DFT results

- NdGeSi [Imma, No. 74]: r2SCAN density 6.21 g/cc, energy relative to the most stable decomposition products 56 meV/atom, DOS at EF 0.35 per eV per atom
- chalcopyrite CaGeN₂, (102)-oriented surface: r2SCAN+rVV10 surface energy per unit area 1.80 J m⁻²
- In₂S₃ (diindium trisulfide) [R3̄c, No. 167]: AMSET without the carriers' screening of phonons (r2SCAN's bands fitted to HSE06's, with spin-orbit coupling) AMSET electron drift mobility at T = 900 K 89 cm2/V·s, AMSET-calculated power factor (PF) at 900 K, maximised over electron concentration 4.2 μW/(cm K²), S (AMSET, ne = 10¹⁹ cm⁻³, T = 900 K) -177 μV/K, ZT at optimal n-type doping (T = 900 K, assumed κL) 0.29, electron drift mobility along the second-best axis at T = 900 K from AMSET 89 cm2/V·s, inverse electron lifetime due to polar phonons in the impurity-free crystal at 900 K 144.1 per ps
- ScOsGe [P-62m]: r2SCAN photon-energy span of the hyperbolic band 0.29 eV, chroma 4, color coordinate L* 76, red–green coordinate a* 4, b* 2, lowest principal plasma energy 0.86 eV
- K₂Sn₂S₅ [C2/c, No. 15]: HSE06 calculated minimum vertical gap between the valence and conduction bands 2.62 eV
- gamma-indium sesquiselenide: G₀W₀@r2SCAN (with r2SCAN's spin-orbit coupling added) calculated smallest direct gap from G0W0 with spin-orbit coupling 2.17 eV, calculated direct QP gap minus fundamental QP gap (G_0W_0, SOC included) 0.00 eV
- Cu2InAlO4 [P-3m1]: r2SCAN E_f -1.70 eV per atom
- Y₁₀In₃Bi₃ [P6̄2m, No. 189], (101̄2)-oriented surface: r2SCAN+rVV10 WF 3.61 eV
- Th₂PtAs₂ [P6₃/mmc, No. 194]: r2SCAN, for the best-conducting or the mean polarisation (remark: above a zero of ε1 at 0.23 eV that is too damped to count) lowest plasmon energy ħω_p (highest-conductivity or averaged polarization) 15.33 eV
- ScTi2N3 [P-3m1], spin-orbit: if heavy: linear response in r2SCAN λe-ph 0.58
- SnSbSe [C2/m, No. 12]: HSE06 with spin-orbit coupling E_inv (HSE06, negative for inverted bands) 1.34 eV, HSE06+SOC band gap 0.39 eV, topological bandgap Eg,topo (HSE06) 0.00 eV
- full-Heusler Pd₂HfIn: r2SCAN compression modulus 160 GPa
- Fe₅Pt₄ [I4/mmm, No. 139]: r2SCAN maximum local magnetic moment 3.21 μ_B, μ_0M_s 1.59 T, abs(P(EF)) 55 %, min(E_non-FM) − EFM 94 meV per magnetic atom
- SrNi₄O₈ [R3̄m, No. 166]: r2SCAN+U density 4.50 g/cc, energy relative to the most stable decomposition products 38 meV/atom
- MgCd₇Te₈ [F4̄3m, No. 216]: r2SCAN+rVV10 splitting between the lowest and next conduction bands at the conduction band minimum 0.88 eV, minimum energy spacing between the highest and second-highest valence bands near the band edge 0.00 eV, hole effective mass in the lightest direction 0.62 m₀, hole effective mass in the heaviest direction 0.62 m₀, splitting between the spin-up and spin-down valence band maxima 0.00 eV, separation ΔE between the top valence band and the next lower band at the hole band edge 0.00 eV
- Cu₂ZnSiTe₂S₂ [C2, No. 5]: DD-RSH-CAM with spin-orbit coupling calculated band gap 2.01 eV
- PKU-5 (Al4B6O15): r2SCAN, from the elastic constants polycrystalline longitudinal sound velocity 8.86 km/s, shear-wave speed in the polycrystal 5.35 km/s, Debye characteristic temperature from elastic data 803 K
- MgZrO3 [R3c]: first-order quasi-harmonic phonons in HSE06 (with r2SCAN's k-mesh correction) minimum principal thermal expansivity at 300 K calculated with HSE06 7.4 ppm/°C, maximum linear thermal expansion coefficient over all directions at 300 K (HSE06) 9.2 ppm/°C
- Bi3SbO7 [Cmcm]: r2SCAN compression modulus 142 GPa
- wurtz-stannite Li₂CdGeS₄: HSE06 calculated minimum vertical gap between the valence and conduction bands 3.51 eV [measured: optical gap 3.1 eV (diffuse-reflectance spectroscopy)]
- Li₃PdH₂ [P4/mmm, No. 123]: r2SCAN E_f -0.33 eV per atom
- Sr₂Ni₃Ge₅ [Ibam, No. 72], (021)-oriented surface, spin-unpolarized: r2SCAN WF 3.68 eV
- Sn₂S₃ (ditin trisulfide) [P3̄m1, No. 164]: optB86b-vdW volume per atom 23.3 Å³ per atom [measured: Sn2S3 (Pnma): volume 23.34 Å³/atom (diffraction)]
- Ag₇Au₂ [P3̄1m, No. 162]: r2SCAN volume per atom 17.3 Å³ per atom